Calculated properties

Within PET-OMAD-S (machine-learned potential), trigonal ordered Sn1.5Ge0.5C [#156] is found to have a ΔEf of 0.70 eV atom⁻¹.
The (110) surface of NbW4 [I4/mmm] (9.0 Å film) was studied in DFT (r2SCAN), where its average DOS within approximately ±0.2 eV of the Fermi level equals 0.660 states/eV per atom.
Within optB88-vdW, orthorhombic TiTa (0 1 0) [#65] (13.7 Å film) (remark: doubtful: it includes the strain energy of another functional's geometry) is found to have an E_surf of 2.18 J m⁻².
The neutral W vacancy (VW) (site 1 of 2) in orthorhombic ordered Mo0.25W0.75S2 [#44] (24-atom cell) was studied in PBE+D3(BJ) (remark: doubtful: the moment doesn't fit the electron count, so bands are partly filled on this k-mesh), where its total magnetization of the cell equals 1.718 μ_B and its maximum site-projected spin moment equals 0.222 μ_B.
Within DFT (PBEsol), CuPt-ordered InAs0.5Sb0.5 (11-20) [#160] (6.7 Å film) is found to have an E_surf of 0.49 J m⁻².
Within DFT (PBEsol), C14 SrMg2 (10-10) (16.7 Å film) is found to have a mean nearest-neighbour distance of 3.315 Å, a film thickness t from the outermost nuclear positions of 14.87 Å and a minimum atomic pair distance r_min of 3.124 Å.
anatase-type ZrO2 (0 0 1) (8.0 Å film) was studied in SCAN (remark: doubtful: it includes the strain energy of another functional's geometry), where its E_surf equals 1.30 J m⁻². Experimentally, ZrO2 (amorphous) has a mean surface energy of 0.7 J/m² (surface enthalpy, derived from calorimetric data).
Si-site Al (AlSi) (10-fold site) in monoclinic ordered Zr0.5Ti0.5GeSi [#5] (25% Al) was studied in DFT (PBEsol), where its average DOS within approximately ±0.4 eV of the Fermi level equals 0.438 states/eV per atom.
Zn on the B site in calcite lutetium orthoborate [R-3c, no. 167] (dopant: Zn, 25%) was studied in revPBE, where its maximum site-projected spin moment equals 0.287 μ_B.
Within DFT (PBE), rhombohedral Si3C [#160] is found to have an atomic volume of 14.8 Å^3/atom.
orthorhombic RuIrNiCu (1 1 0) [#25] (6.5 Å film) was studied in DFT (PBEsol), where its average DOS within approximately ±0.2 eV of the Fermi level equals 1.269 states/eV per atom.
Within PET-OMAD-S (machine-learned potential), trigonal InGaAlAs3 [#156] is found to have a ΔEf of -0.29 eV atom⁻¹.
Within DFT (PBEsol), hexagonal diamond Sn is found to have an atomic volume of 34.8 Å^3/atom. When Sn (I41/amd) is measured, the volume is 27.06 Å³/atom (298 K, diffraction).
Within DFT (PBEsol), the neutral Y vacancy (VY) in M'-type YTaO4 (24-atom cell, from the pure elements) (remark: doubtful: it includes the strain energy of another functional's geometry) is found to have a formation enthalpy of 14.60 eV.
Ti-site Ta (TaTi) in trigonal TiNb3Mo2C3 [#156] (1 in 4) was studied in DFT (LDA) (remark: doubtful: it includes the strain energy of another functional's geometry), where its energy of substitution equals 0.05 eV.
Within DFT (PBEsol), ilmenite NiTiO3 (remark: not the ground state) is found to have a magnetic moment per atom of 0.40 μB per atom. When it is measured, the saturation moment per atom is 0.446 μB (in a saturating field, 1.5 K, pulsed-field magnetisation).
A sheet of Ta3CrTe3Se5 was studied in DFT (r2SCAN), where its average DOS within approximately ±0.4 eV of the Fermi level equals 0.312 states/eV per atom, its spin polarisation near the Fermi level equals 15.88 % and its maximum site-projected spin moment equals 2.127 μ_B.
Within MEAM (force field), the (10-11) surface of PtCu4 [R-3m] (4.5 Å film) is found to have an E_surf of 1.41 J m⁻².
rutile GeO2 (0 0 1) (7.2 Å film) was studied in DFT (r2SCAN), where its E_surf equals 2.45 J m⁻².
A two-dimensional structure of monoclinic ordered Sn0.75Ge0.25O [#4] (1 layer) was studied in revTPSS (remark: doubtful), where its CBM depth below vacuum equals 2.87 eV.
Within DFT (LDA), the neutral Mg vacancy (VMg) (site 1 of 2) in rhombohedral ordered Mg0.75Zn0.25O [#166] (32-atom cell, from the pure elements) is found to have a formation enthalpy of 8.80 eV.
Within hybrid DFT (HSE06), Cs6InAs3 [P21/m] is found to have a theoretical largest Eg near the Fermi energy of 1.129 eV and a theoretical HOMO-LUMO gap of 1.129 eV.
Within PBE+D3(BJ), cubic perovskite CsPbCl3 is found to have a theoretical electronic band gap of 1.97 eV.
Within SevenNet-l3i5 (machine-learned potential), the neutral O vacancy (VO) (4-fold site) in monoclinic LaTaO4 [#15] (24-atom cell, from the pure elements) is found to have a formation enthalpy of 6.53 eV.